r2SCAN run on LaMnAl3 [Pm-3m] finished: computed band gap E_g = 0.00 eV
PBEsol run on Y2VIrRh2 [C2/m] finished: atomic volume = 17.3 Å3/atom
HSE06 run on PtTe [P42/mmc], (101) surface, 10.2 Å film finished: computed band gap E_g = 0.47 eV; vs observed: bulk PtTe (orthorhombic): band gap 0 eV (a metal, no gap)
HSE06 run on cubic cadmium peroxide, N substitutional on O, 1-in-16 replacement finished: computed E_LUMO − E_HOMO = 1.226 eV, total magnetic moment per cell = 1 μ_B, largest atomic spin magnetic moment = 0.428 μ_B
r²SCAN+SOC run on La2ScRh4P3 [P-4m2], As substitutional on P (8-fold site), 1-in-12 replacement finished: substitution energy E_sub = 0.07 eV
LDA run on Mg2ScSbO6 [R3], neutral Sc interstitial, 40-atom supercell, elemental reference states (remark: doubtful: it includes the strain energy of another functional's geometry) finished: formation energy = -1.27 eV
HSE06 run on Cd2HgO3 (010) surface [Imm2], 21.7 Å thick finished: VBM depth below vacuum = 6.33 eV
PBEsol run on KPF6 (potassium hexafluorophosphate) [R-3], (11-20) face, 14.6 Å thick finished: VBM depth below vacuum = 9.18 eV
HSE12s run on ZrSnSe4, nanosheet finished: EA = 5.55 eV
SCAN+rVV10 run on Sc3AlTe6 [R-3] finished: ΔE_f = -1.10 eV per atom
HSE06 run on cubic hafnium(IV) nitride [I-43d] finished: computed widest band gap in the vicinity of the Fermi level = 2.011 eV, computed E_LUMO − E_HOMO = 2.011 eV; vs observed: band gap 2.05 eV (soft X-ray absorption and emission spectroscopy)
PBEsol run on GaAl5As6 [P-4m2], neutral Ga-on-Al antisite (site 2 of 3), 48-site supercell finished: median optical transition energy = 4.203 eV
HSE06 run on Mg2YNi (110) surface [Cmcm], 11.1 Å thick finished: average DOS within approximately ±0.2 eV of the Fermi level = 0.582 states/eV per atom
PBEsol run on CeGaO3 (cerium gallate) [Pnma], (100) face, 8.2 Å thick finished: average DOS within approximately ±0.2 eV of the Fermi level = 1.566 states/eV per atom, DOS spin polarization near E_F = 92.37 %, largest atomic spin magnetic moment = 0.772 μ_B
PET-OMat-S (machine-learned potential) run on Co3Ga2Al2 (0001) surface [R-3m], 19.2 Å thick finished: γ_surf = 1.22 J m-2
PBEsol run on Co8N (111) surface [Fm-3m], 4.1 Å thick finished: WF = 5.29 eV